Crystal & Space group & Case & Method & Result & expt. \\
\hline
rhombohedral HfPbS$_{3}$ & R3m, no. 160 & - & LMBJ & theoretical smallest direct gap 2.432 eV & - \\
monoclinic Bi$_{2}$SSe$_{2}$ & C2/m, no. 12 & - & evGW@r²SCAN & theoretical smallest direct gap 1.016 eV & - \\
Al5GaP5As & Pmm2 & - & DFT-LDA & theoretical smallest direct gap 1.383 eV & - \\
tetragonal CuIn$_{2}$LiSe$_{4}$ & I$\bar{4}$2m, no. 121 & - & HSEsol & theoretical smallest direct gap 1.222 eV & CuIn2LiSe4 (alloy, I-42d): band gap = 1.5 eV \\
Na2BeGeSb2 & P3m1 & - & AM05+SOC & theoretical smallest direct gap 0.582 eV & - \\
rhombohedral In$_{6}$O$_{12}$W & R$\bar{3}$, no. 148 & - & DFT-LDA & theoretical smallest direct gap 2.086 eV & - \\
InGa3P4 & P3m1 & -2% biaxial strain in the (10-10) plane & HSE & theoretical smallest direct gap 1.541 eV & - \\
P4SeO7 & P-1 & - & B3PW91 & theoretical smallest direct gap 4.910 eV & - \\
tetragonal F & I4/m, no. 87 & pressure: 2 GPa & DSH & theoretical smallest direct gap 12.77 eV & - \\
monoclinic C$_{3}$H$_{4}$I$_{2}$O$_{2}$ & P2$_{1}$/c, no. 14 & pressure: 1.5 GPa & HSE06+D3 & theoretical smallest direct gap 3.728 eV & - \\
cubic Kr & Fm$\bar{3}$m, no. 225 & - & optB86b-vdW & theoretical smallest direct gap 7.181 eV & Kr (solid, Fm-3m): band gap = 11.7 eV \\
CdHg3Zn4Se8 & P3m1 & - & HSE & theoretical smallest direct gap 0.699 eV & - \\
cubic AgAlCl$_{6}$FrK & F$\bar{4}$3m, no. 216 & - & SCAN & theoretical smallest direct gap 2.776 eV & - \\
triclinic C$_{16}$H$_{11}$ClO & P1, no. 1 & - & RS-DDH & theoretical smallest direct gap 4.104 eV & - \\
hexagonal CsS$_{2}$Y & P6$_{3}$/mmc, no. 194 & - & HSE & theoretical smallest direct gap 3.820 eV & - \\
Al$_{2}$MgO$_{4}$ spinel & - & under uniaxial strain of -1.5% in the [111] direction & HSE & theoretical smallest direct gap 7.207 eV; median energy of optical transitions 15.19 eV; total energy per atom referenced to zero strain 2.580 meV per atom; uniaxial tensile stress (negative in compression) -5.585 GPa & - \\
MgZn2O3 & P3m1 & -1.2% uniaxial strain along [11-20] & DSH & theoretical smallest direct gap 4.431 eV & MgZn2O3 (alloy, P63mc): band gap = 3.99 eV (film, optical transmission) \\
triclinic Ba$_{2}$Cd$_{2}$Cu$_{2}$Te$_{5}$ & P1, no. 1 & pressure: 1.5 GPa & HSE & theoretical smallest direct gap 1.815 eV; reciprocal of the direction-averaged inverse hole effective mass 0.369 mₑ & - \\
tetragonal GaSb & P4$_{2}$/mnm, no. 136 & - & r²SCANh & theoretical smallest direct gap 0.861 eV & GaSb (zincblende, F-43m): band gap = 0.75 eV (300 K, direct) \\
stannite Ag$_{2}$S$_{4}$SnZn & - & pressure: 6 GPa & r²SCAN & theoretical smallest direct gap 0.803 eV & - \\
monoclinic Cu$_{4}$Hf$_{2}$STe$_{5}$ & Cm, no. 8 & - & HSE & theoretical smallest direct gap 0.985 eV & - \\
cubic Cl$_{6}$CsV & F$\bar{4}$3m, no. 216 & - & HSE & theoretical smallest direct gap 2.165 eV; relative energy E$_{rel}$ (reference: R$\bar{3}$m structure) -11.04 meV per atom & - \\
orthorhombic AsGa$_{5}$S$_{3}$Sb$_{2}$ & Pmm2, no. 25 & - & r²SCAN & theoretical smallest direct gap 0.586 eV & - \\
rhombohedral Cd$_{2}$Se$_{3}$Te$_{2}$Zn$_{3}$ & R3m, no. 160 & pressure: 2 GPa & HSE & theoretical smallest direct gap 0.909 eV & - \\